PET-MAD-S 1.6 (machine-learned potential) run on AlB4N5 [I-4m2], +2% uniaxial strain along [110], other dimensions held finished: energy relative to the unstrained cell = 4.953 meV/atom, uniaxial stress, positive in tension = 11.71 GPa
DFT (LDA) run on TiCu2Al [Fm-3m], +2% biaxial strain in the (110) plane finished: lowest optical phonon at the zone centre (negative if imaginary) = 125.9 cm⁻¹
DFT-HSE06 run on calcium stannate [R-3], -2% uniaxial strain along [11-20] finished: volume = 13.3 Å³/atom; vs expt.: unstrained CaSnO3 (R-3): volume 13.29 Å³/atom (diffraction)
DFT-PBEsol run on Ir2SbAsSe2 [P21], -2.25% uniaxial strain along [001] finished: volume = 18.4 Å³/atom